DFT results

HfZrSSe3 (space group P3m1, #156), neutral V(S) center (next to 3 Zr), 48-atom cell by HSE06+D3(BJ) (remark: doubtful: the moment doesn't fit the electron count, so bands are partly filled on this k-mesh) -> calculated HOMO-LUMO energy gap ΔEHL 0.000 eV, cell spin magnetic moment 1.5 μ_B, largest single-site spin moment (m_max) 0.168 μ_B
Mg2B (space group C2/m, #12), (010) facet, 9.4 Å film by HSE12s -> electron work function 3.8 eV
Ga3PAsSb (space group P3m1, #156), Ge(P) center (site 1 of 2), 1 in 8 by DFT-HSE06 -> substitutional energy 1.1 eV
Ag4Cu (space group Cmcm), (001) surface, 8.0 Å film by DFT-HSE06 (remark: doubtful: it includes the strain energy of another functional's geometry) -> surface energy σ 0.9 J/m2
In3AsSb2 (space group P3m1, #156), neutral V(Sb) center (site 4 of 4), 36-atom cell by DFT-HSE06 -> calculated HOMO-LUMO energy gap ΔEHL 0.000 eV
BaSrCuSi2O7 (space group P21, #4) by DFT-PBEsol -> Voigt–Reuss–Hill shear modulus 41.17 GPa, E_Hill 107.3 GPa, highest Γ-point phonon frequency of the simulation cell 982.9 1/cm, largest single-site spin moment (m_max) 0.616 μ_B, energy relative to the composition-weighted average of Ba2CuSi2O7 and Sr2CuSi2O7 in their P-421m forms -0.838 meV/atom, isotropic Poisson ratio (VRH) 0.303
Nb6FeAs2 (space group P31m, #157), neutral V(As) center, 27-atom cell by DFT-r2SCAN -> mean radial displacement of the defect's first coordination shell (positive outward) 0.018 angstrom, maximum host-atom displacement 0.118 angstrom
AlB2-type TiB2 (space group P6/mmm), Sn substituting for Ti, 1 in 8 by DFT-r2SCAN -> DOS near EF (about ±0.4 eV) 0.172 states/eV per atom
MgCd2ZnSe4 (space group P3m1), Bi substituting for Se (next to 3 Mg and 1 Zn), 1 in 16 by HLE17 -> largest single-site spin moment (m_max) 0.395 μ_B
MgAg2GeS4 (space group I-4, #82), (100) facet, 14.1 Å film by DFT-HSE06 -> electron affinity 4.5 eV
MnCu2Ga (space group Fm-3m), (110) surface, 4.1 Å film by PBEsol+SOC -> calculated bandgap 0.0 eV
CaAgAl3 (space group I4mm, #107) by DFT-PBEsol -> DOS near EF (about ±0.4 eV) 0.361 states/eV per atom
C15 PuIr2, W(Pu) center, 1 in 8 by DFT-r2SCAN -> DOS near EF (about ±0.4 eV) 1.410 states/eV per atom, spin polarization near the Fermi level 53.15 %, cell spin magnetic moment 33.83 μ_B, largest single-site spin moment (m_max) 5.010 μ_B
CaPb3O2Po2 (space group Imma, #74) by DFT-PBEsol (remark: doubtful) -> hole effective mass mh* harmonically averaged over directions 0.362 m₀
Au2Ag7 (space group P-31m, #162) by HISS -> DOS near EF (about ±0.4 eV) 0.208 states/eV per atom
Rh2Pt (space group I4/mmm), (100) surface, 4.1 Å film by DFT-HSE06 (remark: doubtful: it includes the strain energy of another functional's geometry) -> surface energy σ 2.3 J/m2
hexagonal Rb2GeF6 (space group P63mc, #186), neutral V(F) center (5-fold site), 36-atom cell by DFT-r2SCAN -> cell spin magnetic moment 1 μ_B, largest single-site spin moment (m_max) 0.166 μ_B
Ga2PSb (space group C2/m, #12), (010) facet, 5.5 Å film by DFT (LDA) (remark: doubtful: it includes the strain energy of another functional's geometry) -> surface energy σ 0.8 J/m2
wattersite CrHg5O6, neutral V(Hg) center (site 2 of 3), 24-atom cell by MS2 -> calculated widest band gap in the vicinity of the Fermi level 0.944 eV, calculated HOMO-LUMO energy gap ΔEHL 0.944 eV
Cd2HgZnTe4 (space group Pmm2, #25), neutral Cd(Zn) center, 32-atom cell, from the pure elements by DFT-HSE06 (remark: doubtful: it includes the strain energy of another functional's geometry) -> E_f 0.0 eV
Co2Ni2Cu, (10-10)-oriented slab, about 8 Å thick (on the ordered crystal's own axes), with Pd for the outermost Ni by HSE12s -> calculated bandgap 0.0 eV
V11Mo (space group Immm, #71), neutral Vac(V) center (site 4 of 5), 24-atom cell, Mo-rich by AM05 (remark: doubtful: it includes the strain energy of another functional's geometry) -> E_f 3.2 eV
AgCuHgGeTe4 (space group I-4) by DFT-r2SCAN -> unit-cell parameter a 6.325 angstrom, c lattice constant 12.16 angstrom
stannite-type Cu2ZnGeTe4, Pt(Zn) center, 1 in 4 by DFT-PBEsol (remark: doubtful) -> substitutional energy 0.7 eV
Cu2Sb-type MnAlGe by r2SCAN-L -> DOS near EF (about ±0.4 eV) 0.423 states/eV per atom, spin polarization near the Fermi level -20.86 %, largest single-site spin moment (m_max) 1.924 μ_B [measured: ordered moment = 1.4 μB (powder, for Mn, neutron diffraction)]
CaPS3, ultrathin sheet by DFT-r2SCAN -> IP 7.2 eV
InSiTe3, neutral V(Te) center in a sheet, 30-atom cell, from the pure elements by DFT-PBEsol -> E_f 1.3 eV
VSe2 (space group R3m, #160), ultrathin sheet, 3 layers by DFT (LDA) -> DOS near EF (about ±0.2 eV) 0.572 states/eV per atom, spin polarization near the Fermi level -19.01 %, largest single-site spin moment (m_max) 0.751 μ_B
LiMnZrS4 (space group Imma, #74) by DFT (LDA) -> largest single-site spin moment (m_max) 3.654 μ_B
Sc3Hf4Zr4 (space group Immm), (110) surface, 7.7 Å film by HSE03 -> calculated bandgap 0.0 eV
BaPdO3 (space group P63mc, #186), (10-10) facet, 19.6 Å film by TM -> electron affinity 2.3 eV
V4Mo5 (space group C2/m), (110) surface, 3.7 Å film by DFT-r2SCAN -> average distance from each atom to its closest neighbor 2.365 angstrom, geometric slab thickness excluding atomic radii 2.205 angstrom, minimum nearest-neighbour distance 2.233 angstrom